Q: What does r2SCAN give for orthorhombic MoW₂ (#69) (remark: without LO-TO splitting)?
A: The highest zone-center phonon is 231 cm⁻¹.

Task: estimate the PBEsol result for rhombohedral Al₂PAs (#160).
Answer: bulk modulus 79 GPa

Task: estimate the EAM (force field) result for Pd (Fm-3m).
Answer: bulk modulus 196 GPa
Measurements on it find a bulk modulus of 187 GPa (fcc).

Task: estimate the PET-OMAD-S (machine-learned potential) result for hexagonal Ti₃Ge₂Si (#194).
Answer: shear modulus (Hill average) 46.97 GPa, Young's modulus (Hill average) 124.1 GPa, elastic constant C11 144.2 GPa, elastic constant C12 86.15 GPa, elastic constant C13 105.8 GPa and elastic constant C33 167.4 GPa

Q: What does PET-OMat-S (machine-learned potential) give for tetragonal dimanganese arsenide (#129)?
A: The volume is 13.9 Å³ per atom.
Measurements on it find a volume of 14.86 Å³/atom (diffraction).

Q: What does r²SCAN+rVV10 give for hexagonal GeHfO₄ (#186) (P3m1 order with 100% unlike pairs)?
A: The energy relative to the P-6m2 order is -17.18 meV/atom.

Task: estimate the EAM (force field) result for CuZr (Cm) (+0.5% biaxial strain in the (001) plane) (remark: doubtful: it relaxed to a cell whose proportions differ from the given one's by over 8%).
Answer: energy relative to the unstrained cell 0.665 meV/atom and mean in-plane stress, positive in tension 1.210 GPa

Q: What does PBE+D3(BJ) give for PtTe (R-3m) (+2% uniaxial strain along [1-100])?
A: The volume is 22.4 Å³ per atom.
Experiment gives unstrained PtTe (R-3m) a volume of 22.65 Å³/atom (diffraction).

Q: What does r2SCAN give for TiGe (F-43m)?
A: The volume is 24.7 Å³ per atom.

Task: estimate the HSE06+D3(BJ) result for monoclinic Zn₃MgO₄ (#8).
Answer: computed band gap 2.94 eV
When Zn3MgO4 (alloy, P63mc) is measured, the band gap is 3.83 eV (film, optical absorption).

Task: estimate the PET-OMat-S (machine-learned potential) result for orthorhombic Ti₃HfO₈ (#65) (+1.5% uniaxial strain along [010], other dimensions held).
Answer: energy relative to the unstrained cell 3.162 meV/atom and uniaxial stress, positive in tension 5.907 GPa

Task: estimate the PBEsol result for α-ZrSi (Pnma) (+3% biaxial strain in the (001) plane, other dimensions held).
Answer: density of states within about 0.2 eV of the Fermi level 0.269 states/eV per atom, energy relative to the unstrained cell 32.58 meV/atom and mean in-plane stress, positive in tension 9.364 GPa

Task: estimate the PBEsol result for tetragonal SnSi₄Ge₅ (#82) (+1% uniaxial strain along [001], other dimensions held).
Answer: electron effective mass 0.26 electron masses

Task: estimate the PBEsol result for rhombohedral antimony (at 1.5 GPa) (remark: doubtful).
Answer: density of states within about 0.2 eV of the Fermi level 0.111 states/eV per atom

Task: estimate the PBE+D3(BJ) result for trigonal WTaS₂Se₂ (#156) (-0.5% biaxial strain in the (0001) plane).
Answer: volume 19.2 Å³ per atom

Task: estimate the PBE+D3(BJ) result for BaPbSn2O6 (Amm2) (-1% biaxial strain in the (001) plane).
Answer: electron effective mass 0.24 electron masses